We ran DFT (PBEsol) on the GaAl<sub>5</sub>As<sub>6</sub> (10-10) surface (P31m) (12.1 Å slab) (remark: doubtful: it includes the strain energy of another functional's geometry) and found that its E<sub>surf</sub> is 0.74 J m-2.
We ran MACE-MPA-0 (machine-learned potential) on WGeSi (Cm) and found that its mean atomic volume is 14.4 Å^3/atom.
When calcium at the scandium position (Ca(Sc)) (3-fold site) in Sc₂OSSe (#186) (8.33% Ca) is calculated with DFT (PBE), the theoretical largest energy gap near the Fermi level is 0.440 eV and the theoretical HOMO-LUMO gap is 0.000 eV.
When a neutral Th vacancy defect in ThSi (P6<sub>3</sub>/mmc) (Si-rich limit, 32-atom supercell) is calculated with PET-MAD-S 1.6 (machine-learned potential), the defect formation energy is 4.85 eV.
When the PdNa<sub>2</sub>C<sub>2</sub> (11-20) surface (P-3m1) (4.5 Å slab) is calculated with PET-MAD-S 1.6+D3(BJ) (machine-learned potential), the E<sub>surf</sub> is 0.59 J m-2.
We ran RPBE on the RuRe (10-10) surface (R-3m) (6.3 Å slab) (remark: doubtful: it includes the strain energy of another functional's geometry) and found that its E<sub>surf</sub> is 2.73 J m-2.
When the Al<sub>5</sub>Cu<sub>4</sub>Ni (010) surface (Cm) (4.1 Å slab) is calculated with DFT (PBE), the E<sub>surf</sub> is 1.35 J m-2.
We ran DFT (PBE) on 4H-SnS<sub>2</sub> and found that its theoretical E<sub>g</sub>^dir is 1.448 eV. When SnS2 (CdI2 type, P-3m1) is measured, the smallest direct gap is 2.88 eV (single crystal, forbidden direct transitions, optical absorption).
When a (100) film of VO2 (about 11 Å thick, with Se for the outermost O) is calculated with DFT (PBE), the D(E) averaged from about 0.2 eV below to about 0.2 eV above E<sub>F</sub> is 0.443 states/eV per atom, the spin polarisation of the electronic states near the Fermi level is 75.03 % and the largest on-site spin moment is 0.892 μB.
We ran r2SCAN meta-GGA on Zn on the Ga site (site 1 of 6) in ordered Ga<sub>0.75</sub>Al<sub>0.25</sub>N (Cm) (Zn doping level: 16.7%) and found that its theoretical largest energy gap near the Fermi level is 2.396 eV and its theoretical HOMO-LUMO gap is 0.000 eV. As measured, Ga0.75Al0.25N (alloy, P63mc) has a band gap of 3.95 eV (film, 106 nm, 300 K, spectroscopic ellipsometry).
When YOI (P4/nmm) is calculated with PBE+D3(BJ), the a-axis lattice constant is 3.915 Å, the unit-cell edge length c is 9.097 Å, the density ρ is 5.523 g/cc, the mean NN distance is 2.612 Å and the mean interlayer distance is 9.097 Å. As measured, YOI (P4/nmm) has a = 3.93 Å.
When the ordered NiGe<sub>0.5</sub>Si<sub>0.5</sub> (010) surface (Pmc2<sub>1</sub>) (5.6 Å slab) is calculated with DFT (PBEsol) (remark: doubtful: it includes the strain energy of another functional's geometry), the E<sub>surf</sub> is 2.41 J m-2.